DFT results

PET-OMAD-S (machine-learned potential) run on BaPd₂GaSb (P4/nmm) finished: shear modulus (Hill average) = 20.03 GPa, Young's modulus (Hill average) = 55.35 GPa, elastic constant C11 = 121.6 GPa, elastic constant C12 = 42.09 GPa, elastic constant C13 = 66.83 GPa, elastic constant C33 = 108.2 GPa
SevenNet-l3i5+D3(BJ) (machine-learned potential) run on KGeF₃ (P2₁/m) finished: shear modulus (Hill average) = 7.68 GPa, Young's modulus (Hill average) = 19.91 GPa, Poisson's ratio (Hill average) = 0.296, longitudinal speed of sound in a polycrystal = 2.936 km/s, transverse speed of sound in a polycrystal = 1.580 km/s, elastic Debye temperature = 199.6 K
SevenNet-0 (machine-learned potential) run on Na₄Se₃S (P3m1) finished: shear modulus (Hill average) = 8.39 GPa, Young's modulus (Hill average) = 22.17 GPa, highest zone-centre vibration of the computed cell = 363.4 cm⁻¹, energy of mixing from NaSe and NaS in the P63/mmc structure = 1.068 meV/atom, Poisson's ratio (Hill average) = 0.321, longitudinal speed of sound in a polycrystal = 3.276 km/s
r²SCAN+D3(BJ) run on KNa₃H₄ (Pm3̄m) finished: shear modulus (Hill average) = 18.17 GPa, Young's modulus (Hill average) = 42.71 GPa, energy of mixing from KH and NaH in the Fm-3m structure = 54.31 meV/atom, Poisson's ratio (Hill average) = 0.175, longitudinal speed of sound in a polycrystal = 5.604 km/s, transverse speed of sound in a polycrystal = 3.516 km/s
EAM (force field) run on Ni₂PtAgCu₄ (Pmm2) finished: shear modulus (Hill average) = 35.95 GPa, Young's modulus (Hill average) = 97.19 GPa, highest zone-centre vibration of the computed cell = 271.9 cm⁻¹, energy of mixing from Ni3AgCu4 and Pt3AgCu4 in the Pmm2 structure = -12.06 meV/atom, Poisson's ratio (Hill average) = 0.352, longitudinal speed of sound in a polycrystal = 3.751 km/s
PET-MAD-S 1.6 (machine-learned potential) run on SnCSi8 (Cm) finished: shear modulus (Hill average) = 57.62 GPa, Young's modulus (Hill average) = 142.2 GPa, highest zone-centre vibration of the computed cell = 710.4 cm⁻¹, energy of mixing from SnSi4 and CSi4 in the Imm2 structure = 75.83 meV/atom, Poisson's ratio (Hill average) = 0.234, longitudinal speed of sound in a polycrystal = 7.285 km/s
PBEsol run on NaBaSrO₆I (F4̄3m) finished: shear modulus (Hill average) = 44.67 GPa, Young's modulus (Hill average) = 114.6 GPa, highest zone-centre vibration of the computed cell = 728.0 cm⁻¹, Poisson's ratio (Hill average) = 0.282, longitudinal speed of sound in a polycrystal = 5.162 km/s, transverse speed of sound in a polycrystal = 2.843 km/s
LDA run on InGeTe3 (P-31m) finished: shear modulus (Hill average) = 15.92 GPa, Young's modulus (Hill average) = 40.36 GPa, elastic constant C11 = 78.42 GPa, elastic constant C12 = 25.69 GPa, elastic constant C13 = 13.62 GPa, elastic constant C33 = 30.36 GPa
vdW-DF2 run on Ag₂In₂STe₂Se (C2) finished: shear modulus (Hill average) = 10.39 GPa, Young's modulus (Hill average) = 28.20 GPa, highest zone-centre vibration of the computed cell = 241.3 cm⁻¹, Poisson's ratio (Hill average) = 0.357, longitudinal speed of sound in a polycrystal = 3.054 km/s, transverse speed of sound in a polycrystal = 1.441 km/s
r²SCAN run on Ta₂Nb₂As₇P (P1) finished: shear modulus (Hill average) = 103.1 GPa, Young's modulus (Hill average) = 249.2 GPa, energy of mixing from TaNbAs4 and TaNbP4 in the Cm structure = 7.489 meV/atom, Poisson's ratio (Hill average) = 0.209, longitudinal speed of sound in a polycrystal = 5.721 km/s, transverse speed of sound in a polycrystal = 3.471 km/s
MACE-MPA-0 (machine-learned potential) run on Ga₂AlAsS₃ (Cm) finished: shear modulus (Hill average) = 21.89 GPa, Young's modulus (Hill average) = 55.74 GPa, highest zone-centre vibration of the computed cell = 461.4 cm⁻¹, Poisson's ratio (Hill average) = 0.273, longitudinal speed of sound in a polycrystal = 4.514 km/s, transverse speed of sound in a polycrystal = 2.522 km/s
PET-MAD-S 1.6 (machine-learned potential) run on La₆AlTe₂ (P6̄2m) finished: shear modulus (Hill average) = 13.15 GPa, Young's modulus (Hill average) = 35.76 GPa, elastic constant C11 = 56.36 GPa, elastic constant C12 = 42.27 GPa, elastic constant C13 = 31.58 GPa, elastic constant C33 = 59.48 GPa
EAM (force field) run on Pd₃Al (I4/mcm) (remark: doubtful) finished: shear modulus (Hill average) = 43.32 GPa, Young's modulus (Hill average) = 118.8 GPa, elastic constant C11 = 188.6 GPa, elastic constant C12 = 135.0 GPa, elastic constant C44 = 59.75 GPa, Poisson's ratio (Hill average) = 0.371
PET-OMat-S (machine-learned potential) run on Fe2Ni (Cmcm) finished: shear modulus (Hill average) = 52.19 GPa, Young's modulus (Hill average) = 140.7 GPa, Poisson's ratio (Hill average) = 0.348, longitudinal speed of sound in a polycrystal = 5.215 km/s, transverse speed of sound in a polycrystal = 2.517 km/s, elastic Debye temperature = 373.7 K [observed: Fe2Ni (alloy, Fm-3m): Debye temperature = 372.7 K (from elastic constants, from ultrasonic elastic constants at 298 K)]
PET-OMAD-S (machine-learned potential) run on LiIn₂BiS₂ (I4̄m2) finished: shear modulus (Hill average) = 12.09 GPa, Young's modulus (Hill average) = 32.54 GPa, Poisson's ratio (Hill average) = 0.346, longitudinal speed of sound in a polycrystal = 3.125 km/s, transverse speed of sound in a polycrystal = 1.516 km/s, elastic Debye temperature = 169.4 K
SG4 run on Zn₂STe (I4̄2d) finished: shear modulus (Hill average) = 27.53 GPa, Young's modulus (Hill average) = 72.01 GPa, elastic constant C11 = 85.67 GPa, elastic constant C12 = 50.00 GPa, elastic constant C13 = 51.50 GPa, elastic constant C33 = 84.94 GPa